Relaxed structures from a DFT study of interstitial Mn in RuSi (P213)

They can include metastable forms and reference structures, such as a clean host or a free molecule. Learned potentials proposed many of the starting structures, and made any amorphous part.

A periodic cell (MnRu36Si36, charge -1, net moment 2 μB), relaxed in HSE06 with forces of up to 0.11 eV/Å left:
73
Lattice="0 -4.7051 -9.4102 -9.4102 0 4.7051 -4.7051 9.4102 0" pbc="T T T"
Ru -5.285 2.907 -7.618
Si -2.762 -2.741 -7.486
Si -5.077 -4.282 -6.667
Si -5.104 0.422 -6.659
Si -5.126 5.095 -6.661
Ru -7.607 -0.557 -6.512
Ru -2.918 -0.554 -6.498
Ru -7.607 4.144 -6.482
Ru -6.474 -2.909 -5.379
Ru -1.744 -2.902 -5.325
Ru -11.198 1.774 -5.344
Ru -6.486 1.78 -5.284
Si -8.982 -1.964 -5.159
Si -4.286 -1.929 -5.132
Si -4.325 2.726 -5.091
Si -8.985 2.786 -5.086
Si -11.399 4.003 -4.568
Si -11.346 -0.394 -4.336
Si -6.643 -0.39 -4.329
Si -1.946 -0.416 -4.312
Si -6.593 4.319 -4.299
Ru -8.865 -4.186 -4.198
Ru -8.824 0.586 -4.159
Ru -8.74 5.312 -4.169
Ru -4.118 0.576 -4.139
Ru -4.165 5.271 -4.117
Mn -10.981 5.446 -3.112
Ru -9.994 -1.757 -2.959
Ru -5.28 -1.689 -2.954
Ru -5.26 2.894 -2.925
Ru -5.298 7.633 -2.943
Si -7.465 1.946 -2.752
Si -2.745 1.948 -2.785
Ru -9.964 2.865 -2.848
Si -7.456 6.657 -2.759
Si -7.736 -2.507 -2.724
Si -12.184 1.938 -2.744
Si -9.851 0.461 -1.967
Si -5.091 0.449 -1.944
Si -5.107 5.11 -1.926
Ru -2.919 -0.554 -1.789
Ru -7.666 -0.473 -1.763
Ru -2.914 4.127 -1.801
Ru -12.411 4.063 -1.698
Ru -7.462 4.128 -1.728
Si -9.557 4.982 -1.646
Ru -6.46 1.768 -0.559
Ru -1.773 1.796 -0.597
Ru -6.462 6.538 -0.568
Ru -11.205 1.767 -0.539
Ru -11.233 6.528 -0.535
Si -8.99 -1.919 -0.384
Si -8.982 2.733 -0.445
Si -4.277 2.761 -0.425
Si -9.013 7.492 -0.427
Si -4.31 7.494 -0.427
Si -6.646 -0.405 0.411
Si -11.378 4.297 0.432
Si -6.585 4.348 0.438
Si -6.616 9.005 0.389
Ru -4.111 5.296 0.547
Ru -8.855 0.589 0.563
Ru -4.096 0.58 0.568
Ru -8.815 5.29 0.584
Ru -9.962 2.936 1.763
Ru -5.252 2.941 1.754
Ru -9.951 7.641 1.762
Si -7.456 1.97 1.877
Si -12.154 6.638 1.864
Si -7.46 6.682 1.938
Si -9.839 0.409 2.743
Si -9.794 5.109 2.758
Ru -12.345 8.816 2.802

A periodic cell (MnRu36Si36, net moment 1 μB), relaxed in HSE06 with forces of up to 0.15 eV/Å left:
73
Lattice="0 -4.7051 -9.4102 -9.4102 0 4.7051 -4.7051 9.4102 0" pbc="T T T"
Ru -5.284 2.909 -7.619
Si -2.764 -2.743 -7.486
Si -5.079 -4.28 -6.671
Si -5.104 0.425 -6.663
Si -5.137 5.088 -6.651
Ru -7.608 -0.554 -6.505
Ru -2.916 -0.552 -6.502
Ru -7.609 4.149 -6.476
Ru -6.486 -2.919 -5.375
Ru -1.752 -2.904 -5.318
Ru -11.203 1.775 -5.335
Ru -6.483 1.782 -5.28
Si -8.98 -1.964 -5.159
Si -4.308 -1.915 -5.153
Si -4.319 2.73 -5.093
Si -8.985 2.765 -5.121
Si -11.387 4.031 -4.566
Si -11.351 -0.399 -4.336
Si -6.643 -0.391 -4.324
Si -1.945 -0.414 -4.317
Si -6.593 4.31 -4.294
Ru -8.849 -4.18 -4.183
Ru -8.828 0.594 -4.15
Ru -8.758 5.302 -4.163
Ru -4.116 0.572 -4.145
Ru -4.162 5.268 -4.123
Mn -10.944 5.463 -3.084
Ru -9.998 -1.761 -2.958
Ru -5.28 -1.704 -2.95
Ru -9.968 2.916 -2.883
Ru -5.255 2.893 -2.919
Ru -5.297 7.631 -2.946
Si -12.186 1.942 -2.755
Si -7.457 1.94 -2.75
Si -2.743 1.945 -2.787
Si -7.445 6.651 -2.769
Si -7.75 -2.528 -2.714
Si -9.849 0.461 -1.971
Si -5.089 0.448 -1.942
Si -5.103 5.108 -1.927
Ru -2.923 -0.56 -1.798
Ru -7.666 -0.483 -1.766
Ru -2.91 4.126 -1.801
Ru -12.406 4.08 -1.715
Ru -7.469 4.115 -1.718
Si -9.531 5.014 -1.63
Ru -11.2 1.779 -0.563
Ru -6.461 1.76 -0.56
Ru -1.766 1.792 -0.597
Ru -6.463 6.533 -0.573
Ru -11.227 6.527 -0.54
Si -8.99 -1.92 -0.384
Si -8.98 2.726 -0.446
Si -4.278 2.758 -0.425
Si -9.008 7.502 -0.416
Si -4.311 7.491 -0.425
Si -6.654 -0.413 0.412
Si -11.376 4.296 0.429
Si -6.585 4.352 0.447
Si -6.613 9.002 0.38
Ru -4.116 5.293 0.546
Ru -8.857 0.583 0.56
Ru -4.093 0.577 0.565
Ru -8.815 5.294 0.598
Ru -9.961 2.933 1.758
Ru -5.256 2.935 1.758
Ru -9.958 7.641 1.768
Si -7.466 1.977 1.873
Si -12.161 6.637 1.872
Si -7.457 6.68 1.944
Si -9.84 0.407 2.741
Si -9.803 5.106 2.762
Ru -12.356 8.816 2.814

A periodic cell (MnRu36Si36, net moment 5 μB), relaxed in HSE06 with forces of up to 0.10 eV/Å left:
73
Lattice="0 -4.7051 -9.4102 -9.4102 0 4.7051 -4.7051 9.4102 0" pbc="T T T"
Ru -5.289 2.904 -7.646
Si -2.782 -2.747 -7.474
Si -5.106 0.42 -6.659
Si -5.132 5.09 -6.661
Si -5.088 -4.3 -6.65
Ru -2.929 -0.558 -6.484
Ru -7.604 -0.539 -6.511
Ru -7.612 4.14 -6.505
Ru -6.506 -2.921 -5.384
Ru -1.758 -2.911 -5.315
Ru -11.175 1.766 -5.302
Ru -6.481 1.793 -5.281
Si -9.001 -1.941 -5.178
Si -4.298 -1.959 -5.113
Si -4.318 2.725 -5.091
Si -8.961 2.783 -5.093
Si -11.418 4.025 -4.542
Si -11.357 -0.402 -4.329
Si -6.626 -0.379 -4.341
Si -1.939 -0.411 -4.309
Si -6.574 4.293 -4.323
Ru -8.865 -4.155 -4.18
Ru -8.828 0.586 -4.16
Ru -4.113 0.581 -4.133
Ru -8.71 5.254 -4.124
Ru -4.148 5.269 -4.137
Mn -11.001 5.49 -3.061
Ru -10.021 -1.751 -2.948
Ru -5.287 -1.669 -2.926
Ru -9.944 2.899 -2.883
Ru -5.249 2.901 -2.915
Ru -5.293 7.62 -2.945
Si -7.767 -2.407 -2.834
Si -12.179 1.924 -2.751
Si -7.446 1.927 -2.759
Si -2.745 1.955 -2.781
Si -7.462 6.687 -2.777
Si -9.857 0.46 -1.967
Si -5.082 0.456 -1.929
Si -5.1 5.113 -1.944
Ru -2.898 -0.549 -1.784
Ru -2.911 4.144 -1.801
Ru -7.684 -0.453 -1.747
Ru -12.421 4.046 -1.724
Ru -7.482 4.083 -1.723
Si -9.475 5.048 -1.671
Ru -11.189 1.777 -0.557
Ru -1.775 1.808 -0.592
Ru -11.212 6.493 -0.603
Ru -6.477 6.496 -0.586
Ru -6.454 1.768 -0.548
Si -8.995 -1.923 -0.39
Si -8.973 2.73 -0.414
Si -4.271 2.764 -0.414
Si -9.014 7.504 -0.429
Si -4.329 7.474 -0.441
Si -6.648 -0.403 0.42
Si -11.368 4.289 0.398
Si -6.588 4.325 0.447
Si -6.623 9.015 0.396
Ru -4.115 5.285 0.548
Ru -8.852 0.586 0.585
Ru -4.108 0.572 0.569
Ru -8.809 5.287 0.577
Ru -9.968 2.944 1.764
Ru -5.249 2.93 1.769
Ru -9.966 7.625 1.76
Si -7.46 1.971 1.886
Si -12.151 6.615 1.887
Si -7.462 6.672 1.937
Si -9.843 0.399 2.755
Si -9.795 5.119 2.752
Ru -12.354 8.788 2.825

A periodic cell (MnRu36Si36, net moment 5 μB), relaxed in HSE06 with forces of up to 0.15 eV/Å left:
73
Lattice="0 -4.7051 -9.4102 -9.4102 0 4.7051 -4.7051 9.4102 0" pbc="T T T"
Ru -5.292 2.9 -7.628
Si -2.768 -2.74 -7.483
Si -5.07 -4.281 -6.679
Si -5.103 0.422 -6.666
Si -5.136 5.096 -6.67
Ru -7.599 -0.575 -6.503
Ru -2.918 -0.548 -6.494
Ru -7.604 4.146 -6.479
Ru -6.454 -2.931 -5.354
Ru -1.756 -2.905 -5.316
Ru -11.178 1.762 -5.316
Ru -6.487 1.777 -5.285
Si -9.004 -1.953 -5.162
Si -4.281 -1.924 -5.126
Si -4.333 2.72 -5.077
Si -8.957 2.758 -5.105
Si -11.312 4.04 -4.615
Si -11.354 -0.406 -4.329
Si -6.63 -0.393 -4.328
Si -1.94 -0.405 -4.31
Si -6.597 4.313 -4.303
Ru -8.874 -4.178 -4.208
Ru -8.826 0.569 -4.167
Ru -4.126 0.567 -4.131
Ru -8.761 5.302 -4.143
Ru -4.169 5.264 -4.121
Mn -11.067 5.394 -3.042
Ru -10.003 -1.759 -2.949
Ru -5.28 -1.722 -2.941
Ru -9.929 2.871 -2.894
Ru -5.267 2.897 -2.915
Ru -5.293 7.633 -2.945
Si -7.737 -2.466 -2.785
Si -12.172 1.938 -2.751
Si -7.47 1.935 -2.757
Si -2.748 1.952 -2.786
Si -7.448 6.682 -2.779
Si -9.854 0.469 -1.968
Si -5.1 0.437 -1.938
Si -5.102 5.112 -1.935
Ru -2.918 -0.557 -1.784
Ru -7.67 -0.467 -1.765
Ru -2.917 4.139 -1.802
Ru -12.429 4.054 -1.7
Ru -7.513 4.108 -1.741
Si -9.503 5.145 -1.684
Ru -6.461 1.773 -0.553
Ru -1.783 1.804 -0.598
Ru -6.469 6.502 -0.583
Ru -11.204 1.78 -0.543
Ru -11.234 6.54 -0.529
Si -8.991 -1.924 -0.39
Si -8.995 2.749 -0.426
Si -4.276 2.764 -0.425
Si -9.005 7.508 -0.404
Si -4.312 7.491 -0.427
Si -6.652 -0.413 0.411
Si -11.377 4.301 0.419
Si -6.592 4.321 0.432
Si -6.61 9.012 0.39
Ru -4.108 5.294 0.545
Ru -8.855 0.595 0.571
Ru -4.098 0.576 0.566
Ru -8.806 5.286 0.584
Ru -9.967 2.946 1.765
Ru -5.246 2.932 1.761
Ru -9.947 7.637 1.775
Si -7.448 1.958 1.891
Si -12.151 6.627 1.872
Si -7.461 6.675 1.939
Si -9.834 0.408 2.756
Si -9.788 5.11 2.758
Ru -12.346 8.804 2.807

A periodic cell (MnRu36Si36, charge +2, net moment 1 μB), relaxed in HSE06:
73
Lattice="0 -4.7051 -9.4102 -9.4102 0 4.7051 -4.7051 9.4102 0" pbc="T T T"
Ru -5.259 2.934 -7.658
Si -2.809 -2.766 -7.48
Si -5.078 -4.334 -6.679
Si -5.109 0.425 -6.703
Si -5.133 5.098 -6.662
Ru -7.588 -0.551 -6.487
Ru -2.929 -0.563 -6.485
Ru -7.6 4.15 -6.511
Si -9.251 -1.999 -5.411
Ru -6.416 -2.991 -5.343
Ru -1.774 -2.911 -5.299
Ru -11.168 1.777 -5.265
Ru -6.438 1.865 -5.321
Si -4.26 -1.975 -5.123
Si -8.991 2.814 -5.121
Si -4.269 2.785 -5.099
Si -6.338 -0.174 -4.379
Si -11.379 -0.399 -4.296
Si -1.923 -0.418 -4.305
Si -11.335 4.265 -4.332
Si -6.619 4.308 -4.311
Ru -8.854 -4.129 -4.173
Ru -8.81 0.641 -4.129
Ru -4.103 0.568 -4.144
Ru -8.808 5.257 -4.144
Ru -4.133 5.27 -4.131
Mn -7.818 -1.585 -3.943
Ru -10.046 -1.777 -2.947
Ru -5.273 -1.82 -2.899
Ru -9.982 2.932 -2.915
Ru -5.269 2.92 -2.918
Ru -5.28 7.607 -2.926
Si -12.165 1.93 -2.775
Si -7.465 1.974 -2.759
Si -2.784 1.956 -2.787
Si -7.473 6.634 -2.763
Si -7.402 -3.059 -2.516
Si -9.827 0.416 -1.935
Si -5.1 0.391 -1.922
Si -9.765 5.108 -1.923
Si -5.11 5.11 -1.942
Ru -2.927 -0.598 -1.795
Ru -12.32 4.107 -1.786
Ru -7.607 4.131 -1.775
Ru -2.916 4.138 -1.786
Ru -7.631 -0.599 -1.715
Ru -1.867 1.736 -0.617
Ru -11.187 1.779 -0.576
Ru -6.498 1.757 -0.577
Ru -6.477 6.478 -0.577
Ru -11.145 6.44 -0.486
Si -9.006 -1.942 -0.377
Si -4.308 2.749 -0.434
Si -8.991 2.755 -0.428
Si -8.97 7.449 -0.402
Si -4.295 7.477 -0.427
Si -11.365 4.269 0.427
Si -6.628 4.296 0.412
Si -6.651 8.973 0.387
Si -6.637 -0.42 0.455
Ru -4.143 0.544 0.551
Ru -8.841 0.573 0.58
Ru -8.808 5.263 0.585
Ru -4.125 5.283 0.553
Ru -9.977 2.908 1.752
Ru -5.257 2.911 1.752
Ru -9.954 7.602 1.795
Si -7.433 1.931 1.911
Si -7.448 6.66 1.913
Si -12.16 6.628 1.954
Si -9.832 0.356 2.76
Si -9.805 5.133 2.751
Ru -12.317 8.818 2.906

A periodic cell (MnRu36Si36, charge +2, net moment 5 μB), relaxed in HSE06 with forces of up to 0.21 eV/Å left:
73
Lattice="0 -4.7051 -9.4102 -9.4102 0 4.7051 -4.7051 9.4102 0" pbc="T T T"
Ru -5.256 2.945 -7.666
Si -2.816 -2.759 -7.48
Si -5.073 -4.34 -6.685
Si -5.102 0.435 -6.715
Si -5.139 5.114 -6.68
Ru -7.591 -0.569 -6.466
Ru -2.934 -0.556 -6.482
Ru -7.602 4.158 -6.513
Ru -6.386 -3.015 -5.371
Ru -1.777 -2.913 -5.299
Ru -11.167 1.781 -5.268
Ru -6.43 1.889 -5.336
Si -4.265 -1.977 -5.131
Si -8.989 2.819 -5.116
Si -4.265 2.791 -5.094
Si -6.299 -0.114 -4.384
Si -11.376 -0.385 -4.3
Si -1.916 -0.423 -4.311
Si -11.329 4.272 -4.336
Si -6.619 4.311 -4.309
Ru -8.839 -4.11 -4.173
Ru -4.092 0.568 -4.146
Ru -8.797 0.661 -4.119
Ru -8.804 5.258 -4.131
Ru -4.135 5.271 -4.136
Mn -7.808 -1.597 -3.956
Ru -10.067 -1.767 -2.962
Ru -5.295 -1.823 -2.913
Ru -9.985 2.937 -2.911
Ru -5.27 2.914 -2.915
Ru -5.281 7.598 -2.926
Si -12.159 1.926 -2.78
Si -2.792 1.96 -2.789
Si -7.467 6.631 -2.767
Si -7.463 1.971 -2.743
Si -12.099 6.316 -2.457
Si -9.82 0.41 -1.941
Si -5.116 0.375 -1.915
Si -9.753 5.102 -1.913
Si -5.109 5.107 -1.943
Ru -2.94 -0.604 -1.8
Ru -12.318 4.101 -1.781
Ru -7.597 4.13 -1.775
Ru -2.913 4.141 -1.785
Ru -7.641 -0.607 -1.693
Ru -1.89 1.722 -0.622
Ru -11.185 1.777 -0.578
Ru -6.496 1.76 -0.572
Ru -6.479 6.479 -0.577
Ru -11.13 6.431 -0.461
Si -9.02 -1.944 -0.38
Si -8.984 2.749 -0.432
Si -4.31 2.751 -0.434
Si -8.963 7.449 -0.391
Si -4.29 7.47 -0.431
Si -11.368 4.267 0.435
Si -6.623 4.292 0.406
Si -6.665 8.964 0.389
Si -6.643 -0.418 0.461
Ru -4.124 5.283 0.543
Ru -4.151 0.542 0.552
Ru -8.847 0.575 0.588
Ru -8.799 5.257 0.595
Ru -9.981 2.907 1.743
Ru -5.255 2.922 1.748
Ru -9.953 7.603 1.802
Si -7.429 1.926 1.914
Si -7.448 6.672 1.904
Si -12.163 6.628 1.958
Si -9.843 0.343 2.755
Si -9.787 5.138 2.766
Ru -12.329 8.813 2.905
Si -9.31 2.692 3.96

A periodic cell (MnRu36Si36, charge +2, net moment 3 μB), relaxed in HSE06 with forces of up to 0.13 eV/Å left:
73
Lattice="0 -4.7051 -9.4102 -9.4102 0 4.7051 -4.7051 9.4102 0" pbc="T T T"
Ru -5.264 2.931 -7.665
Si -2.807 -2.755 -7.478
Si -5.071 -4.345 -6.698
Si -5.109 0.436 -6.718
Si -5.157 5.1 -6.685
Ru -2.937 -0.556 -6.481
Ru -7.565 -0.548 -6.48
Ru -7.602 4.16 -6.514
Ru -6.401 -3.027 -5.383
Si -9.246 -1.969 -5.361
Ru -1.786 -2.913 -5.289
Ru -11.166 1.775 -5.273
Ru -6.431 1.907 -5.34
Si -4.279 -1.969 -5.127
Si -8.99 2.811 -5.122
Si -4.263 2.795 -5.089
Si -6.328 -0.08 -4.384
Si -11.363 -0.397 -4.3
Si -1.924 -0.419 -4.304
Si -11.336 4.259 -4.344
Si -6.623 4.313 -4.305
Ru -8.848 -4.156 -4.185
Ru -8.805 0.632 -4.135
Ru -4.098 0.578 -4.141
Ru -8.817 5.259 -4.14
Ru -4.132 5.276 -4.136
Mn -7.688 -1.619 -3.936
Ru -10.047 -1.776 -2.931
Ru -5.314 -1.812 -2.917
Ru -9.986 2.929 -2.918
Ru -5.271 2.923 -2.914
Ru -5.285 7.61 -2.921
Si -12.164 1.923 -2.776
Si -7.473 1.974 -2.753
Si -2.775 1.954 -2.779
Si -7.474 6.632 -2.769
Si -7.534 -3.084 -2.418
Si -9.842 0.41 -1.949
Si -5.104 0.39 -1.921
Si -9.775 5.104 -1.929
Si -5.108 5.112 -1.945
Ru -2.936 -0.6 -1.801
Ru -12.325 4.093 -1.775
Ru -7.612 4.129 -1.776
Ru -2.911 4.136 -1.787
Ru -7.638 -0.61 -1.715
Ru -1.861 1.735 -0.613
Ru -11.184 1.778 -0.57
Ru -6.497 1.753 -0.58
Ru -6.481 6.479 -0.579
Ru -11.129 6.431 -0.477
Si -9.033 -1.926 -0.369
Si -4.305 2.749 -0.438
Si -8.991 2.752 -0.423
Si -8.958 7.445 -0.4
Si -4.292 7.474 -0.434
Si -11.357 4.26 0.44
Si -6.621 4.294 0.406
Si -6.652 8.969 0.38
Si -6.639 -0.426 0.454
Ru -4.138 0.546 0.547
Ru -4.12 5.282 0.543
Ru -8.843 0.569 0.578
Ru -8.801 5.254 0.591
Ru -5.256 2.916 1.74
Ru -9.965 2.906 1.772
Ru -9.946 7.594 1.791
Si -7.437 1.931 1.905
Si -7.45 6.667 1.902
Si -12.157 6.62 1.951
Si -9.82 0.367 2.762
Si -9.791 5.13 2.759
Ru -12.317 8.803 2.89

A periodic cell (MnRu36Si36, charge +3), relaxed in DD-RSH-CAM with forces of up to 0.14 eV/Å left:
73
Lattice="0 -4.7051 -9.4102 -9.4102 0 4.7051 -4.7051 9.4102 0" pbc="T T T"
Ru -5.232 2.899 -7.621
Si -2.78 -2.701 -7.472
Si -5.146 -4.285 -6.625
Si -5.1 0.429 -6.63
Si -5.085 5.148 -6.64
Ru -7.608 -0.545 -6.496
Ru -2.901 -0.541 -6.479
Ru -7.617 4.163 -6.467
Ru -6.469 -2.882 -5.276
Ru -1.786 -2.91 -5.292
Ru -11.138 1.791 -5.277
Ru -6.483 1.802 -5.276
Si -8.969 -1.9 -5.107
Si -4.285 -1.913 -5.126
Si -8.969 2.788 -5.098
Si -4.282 2.784 -5.139
Si -11.309 -0.438 -4.316
Si -6.619 -0.393 -4.302
Si -1.952 -0.404 -4.319
Si -11.321 4.34 -4.277
Si -6.631 4.325 -4.288
Ru -8.836 5.297 -4.152
Ru -4.133 5.318 -4.157
Ru -8.752 -4.04 -4.077
Ru -8.807 0.587 -4.13
Ru -4.128 0.589 -4.136
Ru -5.261 7.666 -2.982
Ru -9.959 -1.752 -2.908
Ru -5.244 -1.764 -2.926
Ru -9.973 2.936 -2.923
Ru -5.252 2.942 -2.941
Si -7.442 1.964 -2.778
Si -2.788 2.005 -2.778
Si -7.468 6.669 -2.793
Si -7.41 -2.707 -2.73
Si -12.168 1.947 -2.728
Si -5.129 0.443 -1.96
Si -9.807 5.147 -1.957
Si -5.114 5.117 -1.983
Si -9.803 0.443 -1.947
Ru -7.589 -0.535 -1.781
Ru -2.933 -0.53 -1.779
Ru -12.301 4.164 -1.776
Ru -7.604 4.17 -1.815
Ru -2.894 4.184 -1.821
Mn -5.363 8.743 -0.696
Ru -11.182 1.812 -0.565
Ru -6.466 1.833 -0.591
Ru -11.165 6.509 -0.564
Ru -6.445 6.473 -0.596
Si -8.987 -1.915 -0.46
Ru -1.819 1.837 -0.549
Si -8.993 2.838 -0.457
Si -4.275 2.82 -0.415
Si -3.997 7.2 -0.429
Si -8.997 7.49 -0.437
Si -6.597 -0.377 0.41
Si -11.354 4.327 0.406
Si -6.613 4.29 0.388
Ru -8.781 0.647 0.476
Ru -8.787 5.304 0.538
Ru -4.213 0.62 0.592
Ru -4.076 5.202 0.591
Si -6.911 9.029 0.675
Ru -5.264 2.944 1.798
Ru -9.955 2.98 1.762
Ru -9.95 7.624 1.785
Si -7.425 1.968 1.923
Si -12.128 6.668 1.898
Si -7.444 6.64 1.957
Si -9.854 0.705 2.453
Si -9.775 5.16 2.739
Ru -12.289 8.887 2.871

A periodic cell (MnRu36Si36, charge +3, net moment 4 μB), relaxed in DD-RSH-CAM with forces of up to 0.19 eV/Å left:
73
Lattice="0 -4.7051 -9.4102 -9.4102 0 4.7051 -4.7051 9.4102 0" pbc="T T T"
Ru -5.226 2.931 -7.663
Si -2.774 -2.692 -7.464
Si -5.148 -4.285 -6.613
Si -5.102 0.425 -6.617
Si -5.077 5.151 -6.632
Ru -7.613 -0.538 -6.502
Ru -2.897 -0.538 -6.472
Ru -7.62 4.166 -6.455
Ru -6.461 -2.878 -5.275
Ru -1.788 -2.917 -5.288
Ru -11.128 1.782 -5.275
Ru -6.479 1.811 -5.29
Si -8.963 -1.888 -5.091
Si -4.275 -1.916 -5.12
Si -8.969 2.785 -5.098
Si -4.277 2.787 -5.137
Si -11.29 -0.438 -4.313
Si -6.615 -0.39 -4.31
Si -1.966 -0.406 -4.318
Si -11.321 4.343 -4.28
Si -6.633 4.325 -4.278
Ru -4.131 5.317 -4.155
Ru -8.802 0.592 -4.141
Ru -4.128 0.595 -4.141
Ru -8.839 5.297 -4.143
Ru -8.714 -3.994 -4.028
Ru -5.268 7.675 -3.012
Ru -5.243 -1.765 -2.929
Ru -9.957 -1.739 -2.896
Ru -9.971 2.93 -2.931
Ru -5.252 2.944 -2.945
Si -7.443 1.972 -2.786
Si -2.791 1.989 -2.762
Si -7.466 6.675 -2.776
Si -7.396 -2.693 -2.721
Si -12.153 1.94 -2.72
Si -5.136 0.449 -1.968
Si -9.794 0.452 -1.954
Si -9.812 5.139 -1.955
Si -5.118 5.111 -1.992
Ru -7.573 -0.524 -1.802
Ru -2.965 -0.539 -1.765
Ru -12.299 4.15 -1.765
Ru -7.608 4.168 -1.816
Ru -2.894 4.168 -1.816
Mn -5.378 8.727 -0.716
Ru -11.175 1.806 -0.557
Ru -6.464 1.849 -0.6
Ru -6.438 6.438 -0.597
Ru -11.173 6.511 -0.559
Si -8.988 -1.907 -0.474
Ru -1.775 1.796 -0.54
Si -8.995 2.842 -0.466
Si -4.276 2.82 -0.414
Si -3.951 7.109 -0.435
Si -9.011 7.478 -0.436
Si -6.599 -0.379 0.391
Ru -8.758 0.648 0.448
Si -11.354 4.329 0.401
Si -6.63 4.277 0.398
Ru -8.801 5.309 0.535
Ru -4.236 0.641 0.598
Ru -4.069 5.176 0.609
Si -6.996 9.02 0.719
Ru -5.266 2.946 1.807
Ru -9.953 2.99 1.758
Ru -9.963 7.63 1.79
Si -7.42 1.974 1.924
Si -7.439 6.64 1.942
Si -12.139 6.677 1.894
Si -9.849 0.752 2.367
Si -9.776 5.161 2.733
Ru -12.33 8.884 2.907

A periodic cell (MnRu36Si36, charge +2, net moment 5 μB), relaxed in DD-RSH-CAM:
73
Lattice="0 -4.7051 -9.4102 -9.4102 0 4.7051 -4.7051 9.4102 0" pbc="T T T"
Ru -5.247 2.936 -7.67
Si -2.808 -2.761 -7.485
Si -5.047 -4.369 -6.714
Si -5.113 0.409 -6.688
Si -5.152 5.106 -6.698
Ru -7.573 -0.572 -6.455
Ru -2.923 -0.555 -6.486
Ru -7.582 4.158 -6.528
Ru -6.341 -3.064 -5.414
Si -9.423 -1.857 -5.397
Ru -6.435 1.907 -5.351
Ru -1.775 -2.911 -5.298
Ru -11.17 1.783 -5.266
Si -4.271 -1.971 -5.128
Si -8.984 2.814 -5.117
Si -4.263 2.798 -5.099
Si -11.387 -0.37 -4.276
Si -1.916 -0.423 -4.306
Si -11.332 4.269 -4.335
Si -6.605 4.309 -4.313
Ru -8.832 -4.103 -4.199
Si -6.358 0.017 -4.195
Ru -4.099 0.567 -4.152
Mn -7.703 -1.695 -4.066
Ru -8.801 0.639 -4.124
Ru -8.79 5.241 -4.142
Ru -4.14 5.269 -4.146
Ru -10.043 -1.774 -2.96
Ru -5.297 -1.844 -2.919
Ru -9.982 2.929 -2.909
Ru -5.271 2.9 -2.909
Ru -5.28 7.597 -2.918
Si -12.165 1.928 -2.778
Si -2.794 1.954 -2.794
Si -7.468 6.623 -2.773
Si -7.492 1.988 -2.727
Si -7.542 -3.042 -2.356
Si -9.825 0.409 -1.941
Si -5.1 0.368 -1.895
Si -9.775 5.111 -1.937
Si -5.106 5.103 -1.945
Ru -2.932 -0.608 -1.812
Ru -12.314 4.11 -1.786
Ru -7.599 4.139 -1.776
Ru -2.901 4.147 -1.787
Ru -7.633 -0.603 -1.721
Ru -1.908 1.705 -0.617
Ru -11.19 1.782 -0.574
Ru -6.498 1.761 -0.567
Ru -6.481 6.478 -0.574
Si -9.03 -1.921 -0.366
Si -8.986 2.754 -0.43
Si -4.308 2.752 -0.445
Ru -11.121 6.433 -0.446
Si -8.951 7.434 -0.403
Si -4.286 7.471 -0.439
Si -11.363 4.26 0.437
Si -6.615 4.285 0.408
Si -6.658 8.949 0.379
Si -6.643 -0.427 0.452
Ru -4.15 0.53 0.534
Ru -4.131 5.282 0.549
Ru -8.849 0.568 0.576
Ru -8.794 5.245 0.587
Ru -5.239 2.91 1.74
Ru -9.975 2.902 1.751
Ru -9.939 7.584 1.798
Si -7.434 1.928 1.918
Si -7.439 6.663 1.89
Si -12.161 6.616 1.954
Si -9.82 0.365 2.762
Si -9.776 5.153 2.755
Ru -12.318 8.801 2.886

A periodic cell (MnRu36Si36, charge +1, net moment 2 μB), relaxed in DD-RSH-CAM with forces of up to 0.11 eV/Å left:
73
Lattice="0 -4.7051 -9.4102 -9.4102 0 4.7051 -4.7051 9.4102 0" pbc="T T T"
Ru -5.289 2.903 -7.649
Si -2.772 -2.738 -7.476
Si -5.054 -4.276 -6.699
Si -5.118 0.423 -6.671
Si -5.136 5.104 -6.66
Ru -7.583 -0.592 -6.473
Ru -2.93 -0.527 -6.505
Ru -7.586 4.16 -6.48
Ru -6.444 -2.963 -5.356
Ru -1.776 -2.89 -5.303
Ru -11.187 1.741 -5.315
Ru -6.49 1.782 -5.289
Si -9.003 -1.962 -5.15
Si -4.276 -1.92 -5.123
Si -4.343 2.712 -5.071
Si -8.949 2.757 -5.131
Si -11.292 3.988 -4.733
Si -11.371 -0.418 -4.318
Si -6.619 -0.377 -4.318
Si -1.939 -0.405 -4.319
Si -6.583 4.305 -4.302
Ru -8.839 0.591 -4.169
Ru -8.775 -4.189 -4.146
Ru -4.122 0.562 -4.134
Ru -8.752 5.284 -4.111
Ru -4.173 5.277 -4.127
Mn -11.064 5.377 -3.059
Ru -10.011 -1.733 -2.923
Ru -5.294 -1.72 -2.93
Ru -9.976 2.944 -2.913
Ru -5.261 2.891 -2.904
Ru -5.302 7.633 -2.945
Si -7.779 -2.384 -2.776
Si -12.197 1.945 -2.755
Si -7.456 1.917 -2.758
Si -2.749 1.941 -2.773
Si -7.443 6.693 -2.794
Si -9.863 0.482 -1.972
Si -5.1 0.447 -1.93
Si -5.103 5.116 -1.936
Ru -2.923 -0.557 -1.79
Ru -7.658 -0.408 -1.753
Ru -2.909 4.142 -1.802
Ru -12.455 4.028 -1.661
Ru -7.5 4.081 -1.743
Si -9.423 5.19 -1.62
Ru -11.194 1.783 -0.555
Ru -1.773 1.785 -0.586
Ru -11.262 6.494 -0.612
Ru -6.495 6.5 -0.587
Ru -6.459 1.785 -0.532
Si -4.325 7.486 -0.452
Si -9.002 -1.904 -0.397
Si -8.981 2.755 -0.409
Si -4.27 2.77 -0.426
Si -9.013 7.507 -0.401
Si -6.655 -0.416 0.428
Si -11.375 4.289 0.425
Si -6.577 4.311 0.446
Si -6.619 9.002 0.391
Ru -4.132 5.292 0.533
Ru -8.867 0.595 0.559
Ru -4.101 0.579 0.557
Ru -8.774 5.253 0.603
Ru -9.971 2.934 1.774
Ru -5.239 2.923 1.775
Ru -9.944 7.624 1.773
Si -7.454 1.945 1.897
Si -12.149 6.611 1.863
Si -7.461 6.678 1.938
Si -9.853 0.411 2.744
Si -9.774 5.099 2.769
Ru -12.379 8.797 2.752
